Computed values

Formula & Symmetry & System & Functional & Result & experiment \\
\hline
tetragonal O$_{2}$Zr & - & ε_[110] = +3%, uniaxial & DFT (PBEsol) & average transverse strain -0.529 % & - \\
β-quartz GeO$_{2}$ & - & pressurized to 6 GPa & PET-OMat-S (machine-learned potential) & cell volume per atom 16 Å³/atom & GeO2 (P42/mnm) at ambient pressure: volume 9.21 Å³/atom (diffraction) \\
As$_{2}$Mg$_{3}$O$_{2}$Pb$_{2}$ & I4/mmm, No. 139 & - & DFT (PBEsol) & formation enthalpy -1.0 eV/atom & - \\
Pb$_{4}$SnTe$_{5}$ & I4/mmm, No. 139 & - & GFN1-xTB (tight binding) & cell volume per atom 29 Å³/atom & - \\
Y-123 (Ba$_{2}$Cu$_{3}$O$_{7}$Y) & - & sheared by +0.75% between the [010] and [100] axes & PW91 & N(E) within ~0.4 eV of E$_{F}$ 0.335 states/eV per atom & - \\
Co$_{4}$Ge$_{6}$Zr$_{3}$ & I4/mmm, No. 139 & - & DFT (PBE) & computed k-mesh bandgap (can be wider than the actual bandgap, values under 0.1 eV given as 0) 0.00 eV & - \\
AlInN$_{2}$ & P3m1, No. 156 & - & DFT (PBEsol) & elastic Debye temperature θ$_{D}$ 528.8 K & - \\
In$_{6}$GaAlP$_{8}$ & #6 & - & GFN1-xTB (tight binding) & G$_{Hill}$ 26.87 GPa; modulus of elasticity (Hill average) 71.35 GPa & - \\